Calculated properties

PBEsol predicts that a (110) slab of TiAg₂Al (space group P4/mmm) (film thickness 4.2 Å) has a density of states within about 0.2 eV of the Fermi level of 0.834 states/eV per atom and a largest spin moment on one atom of 0.980 μB.
revTPSS gives Ta2Mo2CN (space group P-3m1) a density of states within about 0.4 eV of the Fermi level of 0.566 states/eV per atom.
r2SCAN+D3(BJ)-ATM gives the (110) surface of Ti3Ru2 (space group P4/mmm) (8.6 Å film) a density of states within about 0.2 eV of the Fermi level of 0.689 states/eV per atom.
PBEsol predicts that Ni₁₅In₄Sn (space group P4/mmm) has a density of states within about 0.4 eV of the Fermi level of 1.118 states/eV per atom, a spin polarisation near the Fermi level of -22.71 %, a shear modulus (Hill average) of 74.68 GPa, a Young's modulus (Hill average) of 197.0 GPa, an elastic constant C11 of 238.6 GPa and an elastic constant C12 of 153.2 GPa.
r2SCAN gives neutral magnesium on the aluminum site (Mg_Al) in Mg₂CrAl₃S₈ (space group R3̄m) (28 atoms per supercell) a mean outward shift of the defect site's first shell of neighbours of 0.111 Å and a largest shift of a host atom of 0.140 Å.
SCAN gives HMgOF (space group Pmn2₁) an electron effective mass of 0.47 electron masses.
r2SCAN gives Co₂Ag₂Cu (space group R3m) a magnetic moment of 0.8 μB per atom.
PBEsol+DMFT predicts that a neutral S vacancy (next to 1 Mo and 2 Ta) in Ta2MoVS8 (space group Pmm2) (24-atom cell) has a largest lasting moment of a d shell in the paramagnet of 0.861 μB and a largest instantaneous moment of a d shell of 1.937 μB.
r2SCAN predicts that Hf₂CrN₃ (space group Immm) has a magnetic moment of 0.4 μB per atom.
AM05 gives a neutral Cr-on-W antisite in WCr2 (space group Fd-3m) (24-atom cell) a density of states within about 0.4 eV of the Fermi level of 1.286 states/eV per atom, a spin polarisation near the Fermi level of 1.41 %, a net spin moment of the cell of 3.078 μB and a largest spin moment on one atom of 1.797 μB.
HSEsol gives a (100) film of LaVO3 (about 8 Å thick, with S for the outermost O) a largest spin moment on one atom of 1.591 μB.
HSE06 predicts that Mn substituting for Sc in Rb2ScAgF6 (space group R-3) (1 in 4) (remark: doubtful) has a theoretical widest gap near the Fermi level of 2.914 eV.
r2SCAN gives a (100) slab of Sr₃BiS₄ (space group I4/mmm) (film thickness 6.0 Å) a mean distance to the nearest neighbour of 2.874 Å, a distance between the film's outermost nuclei of 3.166 Å and a shortest distance between two atoms of 2.811 Å.
PBEsol predicts that a (100) slab of β-MoGe₂ (space group I4/mmm) (film thickness 9.9 Å) has a surface energy of 2.2 J/m².
r2SCAN+SOC predicts that a phosphorus atom occupying a tellurium lattice site (P_Te) in Cu₃NiTe₄ (space group P4̄3m) (1/16 substitution) has a density of states within about 0.4 eV of the Fermi level of 0.688 states/eV per atom.
BEEF-vdW gives a (100) slab of V₃Mo₄ (space group I4/mmm) (film thickness 6.1 Å) a density of states within about 0.2 eV of the Fermi level of 1.250 states/eV per atom.
LDA gives a (100) slab of HfCuGe₂ (space group P4/nmm) (film thickness 9.4 Å) a theoretical band gap of 0.0 eV. In the lab, bulk HfCuGe2 (P4/nmm) shows a band gap of 0 eV (a metal, no gap).
HSE12s predicts that a (100) slab of FeCoGa (space group I4mm) (film thickness 5.7 Å) (remark: doubtful) has a work function of 4.1 eV.
HSE06 predicts that the (110) surface of Sn2Zr3Se8 (space group C2/m) (20.0 Å film) has a theoretical smallest direct gap of 1.312 eV.
PBEsol predicts that BaPd₂InAl (space group P4/nmm) has a bulk modulus of 75 GPa.
r2SCAN predicts that Ni₃AgIn₂ (space group P6̄m2) has a lattice constant a of 5.141 Å and a lattice constant c of 4.345 Å.
HISS predicts that a (100) slab of SrMoNiP₂ (space group I4̄m2) (film thickness 5.8 Å) (remark: doubtful: it includes the strain energy of another functional's geometry) has a surface energy of 1.5 J/m².
r2SCAN+rVV10 gives a (110) slab of CaBiO₂I (space group Cmcm) (film thickness 20.9 Å) an electron affinity of 2.1 eV.
PBEsol gives a (110) slab of Ta₃MoN₄ (space group P2/m) (film thickness 7.5 Å) a mean distance to the nearest neighbour of 2.130 Å, a distance between the film's outermost nuclei of 6.258 Å and a shortest distance between two atoms of 2.077 Å.
HSE06 gives the (001) surface of TiNb5Mo6 (space group Immm) (20.3 Å film) a theoretical band gap of 0.0 eV.
HSE06 predicts that a (101̄1) slab of Ti₄C (space group R3̄m) (film thickness 5.1 Å) has a theoretical band gap of 0.0 eV.
optB88-vdW predicts that Cd substituting for Au (11-fold site) in Au4Ag7 (space group P-6m2) (1 in 16) (remark: doubtful: it includes the strain energy of another functional's geometry) has a substitution energy of -0.1 eV.
PBEsol+DMFT gives CrPt2Al (space group P4/mmm) a largest lasting moment of a d shell in the paramagnet of 3.880 μB and a largest instantaneous moment of a d shell of 4.037 μB.
v2-sregTM gives a neutral Hf vacancy (4-fold site) in Hf5Sb3 (space group Fmmm) (32-atom cell) a density of states within about 0.4 eV of the Fermi level of 0.549 states/eV per atom.
PBEsol gives V3Rh2Pt (space group P4/mmm) a density of states within about 0.2 eV of the Fermi level of 1.018 states/eV per atom, a shear modulus (Hill average) of 123.7 GPa, a Young's modulus (Hill average) of 320.6 GPa, an elastic constant C11 of 499.9 GPa, an elastic constant C12 of 108.3 GPa and an elastic constant C13 of 179.1 GPa.
r2SCAN gives Ba substituting for Ca (next to 8 Ge and 4 Pt) in Ca2PtGe3 (space group P6/mmm) (1 in 8) a lattice constant a of 8.498 Å, a lattice constant c of 4.324 Å, a mean distance from the doped site to its 12 nearest neighbours of 3.343 Å and a change in volume per atom of 3.324 %.
HSE12 predicts that theta-Al₂Cu (space group I4/mcm) has a density of states within about 0.4 eV of the Fermi level of 0.269 states/eV per atom.